At the DFT (PBE) level, tetragonal barium metatitanate in P4mm shows a volume of 14 Å³ per atom. In the lab, it shows a volume of 12.86 Å³/atom (diffraction). According to PET-OMat-S (machine-learned potential), tetragonal Al<sub>2</sub>NiRu in P4/mmm has a volume of 13 Å³ per atom. According to r2SCAN+rVV10, GeSb2Te4 in R3m has a volume of 31 Å³ per atom. According to DFT (PBE), tetragonal MnNaP in P4/nmm has a volume of 17 Å³ per atom.